Simulation summary

SCAN+rVV10 predicts that monoclinic ordered SiSe<sub>1.5</sub>S<sub>0.5</sub> (P2<sub>1</sub>, No. 4) has a cell volume per atom of 25.7 Å3/atom.

r²SCAN+rVV10 predicts that orthorhombic ordered Si<sub>0.5</sub>Ge<sub>0.125</sub>Sn<sub>0.375</sub> (Amm2, No. 38) has a cell volume per atom of 25.3 Å3/atom.

TPSS predicts that tetragonal RbClF (I4/mmm, No. 139) has a cell volume per atom of 26.5 Å3/atom.

GGA-PBEsol predicts that rhombohedral Cd<sub>3</sub>Zn<sub>4</sub>Se<sub>7</sub> (R3m, No. 160) has a cell volume per atom of 24.7 Å3/atom.

SevenNet-l3i5+D3(BJ) (machine-learned potential) predicts that SeO2 (P41212) has a cell volume per atom of 15.0 Å3/atom. Experiment gives SeO2 (P42/mbc) a volume of 14.65 Å³/atom (173 K, diffraction).

vdW-DF-cx predicts that CaHfO3 (R-3c) has a cell volume per atom of 12.9 Å3/atom.

LDA predicts that Pb4Hg2Se3Te3 (Cm) has a cell volume per atom of 27.8 Å3/atom.

BEEF-vdW predicts that AlLaAgIn (F-43m) has a cell volume per atom of 24.5 Å3/atom.

SevenNet-0 (machine-learned potential) predicts that monoclinic AgInTe<sub>2</sub>O<sub>8</sub> (C2/m, No. 12) has a cell volume per atom of 17.1 Å3/atom.

PET-OMat-S (machine-learned potential) gives monoclinic FeAsTe (P2<sub>1</sub>/c, No. 14) (-3% [010] uniaxial strain) a cell volume per atom of 17.9 Å3/atom.

HSE06 predicts that YSc2InN (P4/mmm) has a cell volume per atom of 19.2 Å3/atom.

HSE06+D3 gives rhombohedral Cu<sub>2</sub>SnBr<sub>6</sub> (R-3, No. 148) (4 GPa) a cell volume per atom of 23.9 Å3/atom.

HSE06 predicts that NaBO2 (Cmc21) (+1.5% uniaxial strain along [010]) has a cell volume per atom of 13.1 Å3/atom. In the lab, unstrained NaBO2 (R-3c) shows a volume of 11.08 Å³/atom (diffraction).

GGA-PBEsol predicts that trigonal ScPd<sub>2</sub>ZnGa<sub>2</sub> (P-3m1, No. 164) has a cell volume per atom of 15.6 Å3/atom.

MS-B86bl gives hexagonal ScNi<sub>3</sub>B<sub>2</sub> (P6/mmm, No. 191) a cell volume per atom of 10.4 Å3/atom.

r²SCAN predicts that CaPbSn2Te4 (P2/m) has a cell volume per atom of 33.3 Å3/atom.